According to HISS, monoclinic Al2Se3 [#9] (+1% biaxial strain in the (001) plane) has a theoretical E_gap of 3.44 eV. When unstrained Al2Se3 (Cc) is measured, the band gap is 3.1 eV.
According to DFT (PBEsol), TiMo2 [Cmme] (remark: without LO-TO splitting) has a highest optical phonon frequency at Γ of 245 cm^-1.
According to r2SCAN meta-GGA, trigonal CsRbLiRhBr6 [#156] (+3% biaxial strain in the (11-20) plane) has a length of lattice vector a of 7.629 angstrom, a lattice constant c of 6.626 angstrom, a mass density of 4.098 g cm⁻³, a mean nearest-neighbour distance of 2.760 angstrom, a shortest center-to-vertex distance in the Li coordination polyhedron of 2.715 angstrom and a maximum first-shell Li–neighbour separation r_max of 2.765 angstrom.
According to HSE06 hybrid DFT, tetragonal Nb5Ru [#123] has a volume of 17.0 Å^3/atom.
According to MS1, orthorhombic MnCu2Al3 [#65] has a DOS within ~0.4 eV of EF of 0.318 states/eV per atom and a maximum local spin moment of 2.200 μ_B.
At the DFT (PBEsol) level, cubic TaCoCu4 [#216] shows a volume of 12.0 Å^3/atom.
At the DFT (PBEsol) level, tetragonal K2CdSnS4 [#121] shows a volume of 24.8 Å^3/atom.
At the r2SCAN meta-GGA level, tetragonal NdNiSi3 [#107] shows a net magnetization of 0.65 μ_B/atom.
According to PET-OMAD-S (machine-learned potential), orthorhombic VNb [#65] has a volume of 15.3 Å^3/atom.
According to r2SCAN meta-GGA, MoPt2 [I4/mmm] (on the lattice of TaPt2) (remark: doubtful: the average over energy may be far from the value at the Fermi level itself, and can even change the other way) has a DOS within ~0.2 eV of EF of 0.787 states/eV per atom.
According to RPA@PBEsol, cubic Al3Pt [#221] (remark: doubtful: it includes the strain energy of another functional's geometry) has an enthalpy of formation of -0.46 eV per atom.
According to PBEsol+D3(BJ), trigonal MgLaCuP2 [#156] (-2.4% biaxial strain in the (11-20) plane, other dimensions held) has a ΔE vs. the undeformed cell of 15.95 meV per atom and a mean in-plane stress (negative in compression) of -5.738 GPa.
According to DFT (PBEsol), monoclinic VCr2W3Pt6 [#12] has a volume of 14.4 Å^3/atom.
According to HSE06 hybrid DFT, monoclinic MgCd2Te3 [#6] has a highest Γ-point phonon frequency of the simulation cell of 257.3 cm^-1 and an energy relative to the composition-weighted average of MgTe and CdTe in their R3m forms of 1.429 meV per atom.
According to r2SCAN-L, Ga2SiS [I-42d] (+2% uniaxial strain along [100]) has a volume of 21.7 Å^3/atom.
At the DD-r2SCANH level, CsRbHgTe [I-4m2] shows a theoretical E_gap of 3.07 eV.